Calculated properties

| Formula | Space group | System | Functional | Remark | Result | experimental value |
|---|---|---|---|---|---|---|
| C1 N2 Nb4 | I4/mmm, #139 | - | PET-OMAD-S (machine-learned potential) | - | volume 12 Å³/atom | - |
| C5 Si4 Ta1 | P3m1, #156 | As_{C} center (site 3 of 5), substitution level 1/20 | DFT (PBEsol) | - | density of states within about 0.4 eV of the Fermi level 0.165 states/eV per atom | - |
| C54-TiSi₂ | - | (001) facet, 6.4 Å thick film | r2SCAN meta-GGA | doubtful: it includes the strain energy of another functional's geometry | surface energy 2.1 J/m2 | - |
| Au1 F6 Li1 | R3̄, #148 | (101̄0) facet, 4.3 Å thick film | DFT (PBEsol) | - | surface energy 0.5 J/m2 | - |
| Cd1 S5 Zn4 | Cm, #8 | neutral V_{Zn} center (site 4 of 4), 30 atoms per supercell, pure elements as reference | MACE-MPA-0+D3(BJ) (machine-learned potential) | - | formation energy 4.0 eV | - |
| Cd2 Sb2 Sr1 | - | (112̄0)-oriented slab, approx. thickness 9 Å, As instead of the outermost Sb | WC | - | electron affinity 3.3 eV | - |
| As1 Mo1 P1 | Cmc2₁, #36 | - | PET-OMat-S (machine-learned potential) | - | formation energy -0.4 eV/atom | - |
| Ga2 In2 P3 Sb1 | Cmm2, #35 | - | PBE+D3 | - | calculated band gap 0.0 eV | - |
| Hf1 O8 Ti1 Zr2 | I4̄2m, #121 | neutral Hf_{Zr} center, 48 atoms per supercell, pure elements as reference | r2SCAN meta-GGA | doubtful | formation energy -0.1 eV | - |
| Co3 Ni1 Si8 | I4/mmm, #139 | Cu_{Ni} center, substitution level 1/4 | DFT (PBEsol) | doubtful: it includes the strain energy of another functional's geometry | substitution energy 1.4 eV | - |
| C2 Nb1 Ta1 | P4/mmm, #123 | (110) facet, 8.9 Å thick film | DFT-LDA | - | work function 3.8 eV | - |
| B2 CoAl | - | - | PET-OMat-S (machine-learned potential) | - | volume 12 Å³/atom | - |
| Ge1 S4 Sn1 | I4̄, #82 | - | HSE06@PBE | - | calculated widest gap near the Fermi level 3.054 eV; calculated gap between filled and empty levels 3.054 eV | - |
| As1 Ta1 | P6̄m2, #187 | neutral Bᵢ center, supercell of 36 atoms, under arsenic-rich conditions | DFT (PBEsol) | - | formation energy 2.1 eV | - |
| cubic BaTiO3 | Pm-3m | - | DFT-LDA | - | volume 12 Å³/atom | volume 13.14 Å³/atom (298 K, diffraction) |
| Al3 N2 P1 | Cmc2₁, #36 | (110) facet, 10.1 Å thick film | PBE+D3(BJ) | - | electron affinity 3.6 eV | - |
| Nb2Cr2CN | P4mm | Ta substituting for Nb (next to 4 C and 1 N), 1 in 8 | r2SCAN meta-GGA | - | substitution energy -0.1 eV | - |
| C1 Ta1 W1 | P3m1, #156 | - | r2SCAN meta-GGA | - | density of states within about 0.4 eV of the Fermi level 0.336 states/eV per atom | - |
| Nb1 Ta3 | Fm3̄m, #225 | neutral Ta_{Nb} center, 32-atom supercell | DFT (PBEsol) | - | mean outward shift of the defect site's first shell of neighbours 0.008 Å; largest shift of a host atom 0.016 Å | - |
| vacancy-ordered double perovskite Rb₂PdCl₆ | - | (111) facet, 17.1 Å thick film | DFT (PBEsol) | - | ionization energy 6.7 eV | - |
| akimotoite (MgSiO3) | R-3 | (10-11) surface, 15.6 Å film | HSE06@PBE | - | electron affinity 1.7 eV | - |
| Ge3 Pd1 Pt5 | Amm2, #38 | (010) facet, 17.6 Å thick film | DFT-LDA | - | density of states within about 0.2 eV of the Fermi level 0.269 states/eV per atom | - |
| Ag1 Se1 Tl1 | Pnma, #62 | As_{Se} center, substitution level 1/8 | DFT (PBE) | doubtful | net spin moment of the cell 0.390 μB; largest spin moment on one atom 0.073 μB | - |
| Ge1 Li4 O6 Si1 | Cm, #8 | - | optB86b-vdW | - | mean electron effective mass 0.58 m_e | - |